Simulation summary

MnCrAsO₆ (space group P4₂nm, no. 102) | r2SCAN+U | theoretical least direct gap 1.41 eV
Pb₅CuF₁₂ (space group Amm2, no. 38) | r2SCAN meta-GGA | density 7.78 g/cm³ | energy above competing phases 8 meV/atom | cohesive energy 4.02 eV/atom
CdTe | a Pourbaix diagram (r2SCAN, with tabulated energies of ions and oxides) | largest share of its atoms other than O and H that dissolve or leave as gas at pH 7 from −0.7 to 0.7 V 50 % | volume of the solids with oxygen that it turns into where it is least stable at pH 7 from −0.7 to 0.7 V, over its own 1.1 | largest driving force to decompose in water at pH 7 from −0.7 to 0.7 V 0.79 eV per atom
ScIr3B (space group Pm-3m) | DFT (PBE) | volume 14.2 Å³ per atom [measured: volume 12.79 Å³/atom (diffraction)]
WBe₂₂ (space group Fd-3m, no. 227) | r2SCAN meta-GGA | bulk modulus 137 GPa
TaI₃Br (space group P-1, no. 2) | r2SCAN+rVV10 | volume 34.8 Å³ per atom
Mn₃Si (space group I4/mmm, no. 139) | r2SCAN meta-GGA | shear modulus 101 GPa | Young's modulus 247 GPa
rutile MnF₂ | HSE06+D3 | energy of formation -2.96 eV per atom [measured: formation enthalpy -803 kJ/mol (298 K)]
Li₅CuS₃ (space group I-4m2, no. 119) | r2SCAN meta-GGA | density 2.41 g/cm³ | energy above competing phases 13 meV/atom | cohesive energy 3.58 eV/atom
BaPtO₃ (space group Pm-3m, no. 221) | HSE06 hybrid DFT | volume 13.1 Å³ per atom
PbMgF₆ (space group R-3, no. 148) | HSE06 hybrid DFT | bulk modulus in HSE06 17 GPa | shear modulus in HSE06 24 GPa | Young's modulus in HSE06 50 GPa
Nd₃GaN (space group Pm-3m, no. 221) | DFT (PBE) | density 6.95 g/cm³ | energy above competing phases -23 meV/atom | states at Fermi level 0.38 per eV per atom
LaSbCN₂ (space group P2₁/m, no. 11) | DFT (PBEsol) | net moment 0.00 μB per atom
CsMnF4 (space group Pbam) | r2SCAN meta-GGA | density 4.37 g/cm³ | energy above competing phases -5 meV/atom | cohesive energy 4.25 eV/atom
Sc3NiC4 (space group Immm) | r2SCAN meta-GGA | energy of formation -0.54 eV per atom
NaYF₄ (space group I4₁/amd, no. 141) | r2SCAN meta-GGA | bulk modulus 77 GPa
CoSnO3 (space group R-3) | r2SCAN meta-GGA | density 6.61 g/cm³ | energy above competing phases 88 meV/atom | cohesive energy 4.81 eV/atom
Nb₂SeI₆ (space group P-1, no. 2) | r2SCAN+rVV10 | density 5.32 g/cm³ | energy above competing phases 22 meV/atom | cohesive energy 3.41 eV/atom
Zr3ON3Br (space group Cmcm) | r2SCAN+rVV10 | energy of formation -2.23 eV per atom
SbO₂ (space group P4₂/mnm, no. 136) | a Pourbaix diagram (r2SCAN, with tabulated energies of ions and oxides) | largest driving force to decompose in water at pH 2 from 0.9 to 1.5 V 0.49 eV per atom
K₃Ag(PO₄)₂ (space group C2/m, no. 12) | r2SCAN meta-GGA | energy of formation -1.98 eV per atom
Na₂ThSnS₄ (space group P2/m, no. 10) | r2SCAN meta-GGA | energy of formation -1.51 eV per atom
Ce₂Pt₃Si₅ (space group Ibam, no. 72) | r2SCAN meta-GGA | density 9.45 g/cm³ | energy above competing phases -28 meV/atom | cohesive energy 5.88 eV/atom | states at Fermi level 0.38 per eV per atom
Ti2MoIr3Ga3 (space group R-3c) | DFT (PBE) | energy of formation -0.55 eV per atom